MgZn5S4Se2 [P3m1], neutral S vacancy (site 2 of 4), 36-atom cell | DD-PBE0 | computed largest spacing between adjacent energy levels near the Fermi level 2.744 eV | computed occupied-unoccupied gap 2.744 eV
SrFeO2Cl [C2/m], V_Fe[0], periodic cell with 30 atoms | M08-SO (remark: not the ground state) | computed largest spacing between adjacent energy levels near the Fermi level 4.248 eV | computed occupied-unoccupied gap 4.248 eV | net spin magnetic moment per cell 22 Bohr magnetons | maximum local spin moment 4.319 Bohr magnetons
Sr4Zr4O11 [P1] | HSE06 | computed largest spacing between adjacent energy levels near the Fermi level 3.189 eV | computed occupied-unoccupied gap 1.225 eV
silicon monotelluride [Cmc21], S_Te, 8.33% S-doped | HSE06+D3 | computed largest spacing between adjacent energy levels near the Fermi level 1.085 eV | computed occupied-unoccupied gap 1.085 eV; vs lab value: undoped SiTe (amorphous): optical gap = 1.24 eV (mobility edge to mobility edge transition, pump-probe reflectivity)
BiIn3Se6 [P21/m], Sn_In (site 2 of 3), 1 of 12 replaced | HSE06 (remark: doubtful: a missing or small moment may come from starting with too little spin, or none) | computed largest spacing between adjacent energy levels near the Fermi level 0.837 eV | computed occupied-unoccupied gap 0.000 eV | net spin magnetic moment per cell 0.000 Bohr magnetons | maximum local spin moment 0.000 Bohr magnetons
Mg7ReP4N12 [P1], middle dopant–dopant configuration | GGA-PBEsol (remark: doubtful) | computed largest spacing between adjacent energy levels near the Fermi level 0.925 eV
Mg2Zn2S3Te [P3m1] | MS-B86bl | computed largest spacing between adjacent energy levels near the Fermi level 0.587 eV | computed occupied-unoccupied gap 0.587 eV
chalcopyrite copper aluminum diselenide, Hg_Al, 1 of 8 replaced | r2SCAN+D3(BJ)+SOC | computed largest spacing between adjacent energy levels near the Fermi level 1.362 eV | computed occupied-unoccupied gap 0.000 eV; vs lab value: undoped CuAlSe2 (I-42d): band gap = 2.5 eV (optical absorption and thermoreflectance)